DFT-r2SCAN run on tetragonal Pd4MgSr2Sb3 (P-4m2), Bi on the Sb site (Bi_{Sb}) (5-fold site), doped with 16.7% bismuth finished: lattice constant a = 4.609 Å, lattice constant c = 10.87 Å, mean distance from the doped site to its 5 nearest neighbours = 2.787 Å, change in volume per atom = 1.185 %
DFT-r2SCAN run on LuSb2O4Cl (P4/mmm), N substituting for O, 1 in 16 finished: lattice constant a = 3.748 Å, lattice constant c = 8.760 Å, mean distance from the doped site to its 4 nearest neighbours = 2.185 Å, change in volume per atom = 0.227 %
DFT-r2SCAN run on trigonal CuAgCo2 (P3m1), Li on the Cu site (Li_{Cu}) (next to 3 Ag and 9 Cu), doped with 11.1% lithium finished: lattice constant a = 2.624 Å, lattice constant c = 25.63 Å, mean distance from the doped site to its 12 nearest neighbours = 2.632 Å, change in volume per atom = 0.274 %
DFT-r2SCAN run on tetragonal Cu2AgI4 (I-4) finished: lattice constant a = 6.185 Å, lattice constant c = 11.90 Å
DFT-r2SCAN run on hexagonal Ga3Zr5O (P6_3/mcm) finished: lattice constant a = 8.041 Å, lattice constant c = 5.710 Å
DFT-r2SCAN run on monoclinic HgSn2Pb3Te6 (Pm), Sb on the Te site (Sb_{Te}) (next to 5 Pb and 1 Sn), on 1 of 12 sublattice sites (remark: doubtful: the cells may differ in a second way, such as a distortion that only some of them made, so their differences needn't come from the stated change) finished: lattice constant a = 7.957 Å, lattice constant c = 11.09 Å
DFT-HSE06 run on Na3MgHP2O8 (P-1), Ge substituting for P, 1 in 6 finished: lattice constant a = 5.195 Å, lattice constant b = 5.256 Å, lattice constant c = 6.894 Å, mean distance from the doped site to its 4 nearest neighbours = 1.749 Å, change in volume per atom = 2.508 %
DFT-r2SCAN run on monoclinic ThLi2Rb2O4 (C2/m), F on the O site (F_{O}) (4-fold site), on 1 of 16 sublattice sites finished: lattice constant a = 13.00 Å, lattice constant b = 3.636 Å, lattice constant c = 7.039 Å, mean distance from the doped site to its 4 nearest neighbours = 2.110 Å, change in volume per atom = 4.472 %
r²SCAN+rVV10 run on rhombohedral SnSb2Te4 (R-3m), Ge on the Te site (Ge_{Te}) (3-fold site), on 1 of 16 sublattice sites finished: lattice constant a = 4.289 Å, lattice constant c = 41.46 Å, mean distance from the doped site to its 3 nearest neighbours = 2.792 Å, change in volume per atom = -3.456 %
DFT-r2SCAN run on Pt5Ag (P4/mmm) finished: lattice constant a = 2.781 Å, lattice constant c = 12.09 Å
r²SCAN+D3(BJ) run on monoclinic GaIn3Se2S2 (Pm), Br on the Se site (Br_{Se}) (next to 3 In), doped with 12.5% bromine finished: lattice constant a = 6.747 Å, lattice constant b = 3.868 Å, lattice constant c = 8.513 Å, mean distance from the doped site to its 3 nearest neighbours = 2.806 Å, change in volume per atom = 0.583 %
r²SCAN+rVV10 run on monoclinic WOBr2I2 (C2/m), S on the Br site (S_{Br}), on 1 of 10 sublattice sites finished: lattice constant a = 13.26 Å, lattice constant b = 3.752 Å, lattice constant c = 9.142 Å, mean distance from the doped site to its nearest neighbour = 2.135 Å, change in volume per atom = 0.079 %
DFT-r2SCAN run on FePd2Ni5 (C2/m) finished: lattice constant a = 5.605 Å, lattice constant b = 14.91 Å, lattice constant c = 2.606 Å, density = 9.665 g/cm³, mean distance to the nearest neighbour = 2.468 Å, mean distance from Fe to its 12 nearest neighbours = 2.477 Å
DFT-r2SCAN run on orthorhombic Zn4Mg3O7 (Imm2), N on the O site (N_{O}) (site 4 of 4), on 1 of 14 sublattice sites finished: lattice constant a = 3.209 Å, lattice constant b = 22.62 Å, lattice constant c = 4.587 Å, mean distance from the doped site to its 4 nearest neighbours = 2.011 Å, change in volume per atom = 0.717 %
DFT-r2SCAN run on GaAl3N4 (Cc), Ge substituting for Ga, 1 in 4 finished: lattice constant a = 10.79 Å, lattice constant b = 6.229 Å, lattice constant c = 5.385 Å, mean distance from the doped site to its 4 nearest neighbours = 1.901 Å, change in volume per atom = 0.029 %
DFT-r2SCAN run on Cu2Cr3AsS8 (R-3m) finished: lattice constant a = 6.962 Å, lattice constant c = 17.36 Å
DFT-r2SCAN run on monoclinic In2B5N7 (Cm), Cd on the In site (Cd_{In}) (site 2 of 2), doped with 25% cadmium finished: lattice constant a = 14.27 Å, lattice constant b = 2.666 Å, lattice constant c = 6.635 Å, mean distance from the doped site to its 4 nearest neighbours = 2.243 Å, change in volume per atom = 0.171 %
DFT-r2SCAN run on hexagonal ZnCaSi (P6_3/mmc) finished: lattice constant a = 4.195 Å, lattice constant c = 8.284 Å
DFT-HSE06 run on monoclinic ZnN6 (C2), C on the N site (C_{N}) (site 6 of 8), doped with 8.33% carbon (remark: doubtful) finished: lattice constant a = 11.15 Å
DFT-r2SCAN run on orthorhombic CdSiPAs (I2_12_12_1) finished: lattice constant a = 5.762 Å, lattice constant b = 5.843 Å, lattice constant c = 10.71 Å
DFT-PBEsol run on hexagonal close-packed nickel finished: lattice constant a = 2.443 Å, lattice constant c = 4.022 Å, density = 9.379 g/cm³, mean distance to the nearest neighbour = 2.443 Å, mean distance from Ni to its 12 nearest neighbours = 2.449 Å; vs measured: a = 2.5, c = 4.09 Å (hexagonal, condensed from nickel vapour); Ni (Fm-3m): density 8.8 g/cm³
DFT-r2SCAN run on InGa2AlAs4 (I-42m), S substituting for As, 1 in 16 finished: lattice constant a = 5.802 Å, lattice constant c = 11.49 Å, mean distance from the doped site to its 4 nearest neighbours = 2.515 Å, change in volume per atom = 0.278 %
DFT-r2SCAN run on tetragonal HgCd3Mg2Te6 (P-4m2), In on the Mg site (In_{Mg}), on 1 of 8 sublattice sites finished: lattice constant a = 4.658 Å, lattice constant c = 19.46 Å, mean distance from the doped site to its 4 nearest neighbours = 2.895 Å, change in volume per atom = 1.036 %
DFT-r2SCAN run on tetragonal Hg19Cs5 (I4/m) finished: lattice constant a = 12.05 Å, lattice constant c = 11.08 Å; vs measured: a = 11.803, c = 10.814 Å (diffraction)
r²SCAN+rVV10 run on 2H-molybdenum(IV) telluride (P6_3/mmc) finished: lattice constant a = 3.542 Å, lattice constant c = 14.17 Å; vs measured: a = 3.519, c = 13.963 Å (2H hexagonal, powder, 300 K, X-ray pair distribution function refinement)
DFT-PBEsol run on Co2FeB, (010) surface slab, ≈10-Å-thick layer finished: lattice constant a = 4.351 Å, lattice constant b = 5.178 Å, mean distance to the nearest neighbour = 2.010 Å, height between the outermost atoms = 8.798 Å
DFT-r2SCAN run on rhombohedral Zr3O (R-3c), Na on the Zr site (Na_{Zr}), on 1 of 24 sublattice sites finished: lattice constant a = 5.659 Å, lattice constant c = 15.60 Å, mean distance from the doped site to its 2 nearest neighbours = 2.360 Å, change in volume per atom = 0.148 %
DFT-r2SCAN run on orthorhombic Al2Pd5Y (Fmmm), Sn on the Al site (Sn_{Al}), on 1 of 8 sublattice sites (remark: doubtful: a label or description may not fit the structure that was computed) finished: lattice constant a = 5.861 Å, lattice constant b = 5.865 Å
r²SCAN+D3(BJ) run on InSb3STe5 (Cm) finished: lattice constant a = 20.36 Å, lattice constant b = 4.191 Å, lattice constant c = 7.361 Å, density = 6.116 g/cm³, mean distance to the nearest neighbour = 2.854 Å, β of the conventional cell = 96.22 °
DFT-r2SCAN run on tetragonal Zn4PdIr2 (I4/mmm) finished: lattice constant a = 5.957 Å, lattice constant c = 5.920 Å
DFT-r2SCAN run on tetragonal NbHfCN (P4mm) finished: lattice constant a = 3.187 Å, lattice constant c = 18.14 Å
DFT-r2SCAN run on ZrPtZn2 (F-43m) finished: lattice constant a = 6.368 Å, density = 10.73 g/cm³, mean distance to the nearest neighbour = 2.757 Å, shortest distance between two atoms = 2.757 Å